First-principles data

When LiYAuTl in F-43m, no. 216 is calculated with DFT (PBEsol), the v_L (polycrystal) is 3.546 km s⁻¹, the aggregate shear-wave velocity V_S is 1.928 km s⁻¹ and the θ_D from elastic constants is 237.0 K.
When BaPtGe3 in Fmm2, no. 42 is calculated with OFR2, the volume is 21.2 Å^3/atom. In the lab, BaPtGe3 (I4mm) shows a volume of 21.31 Å³/atom (293 K, diffraction).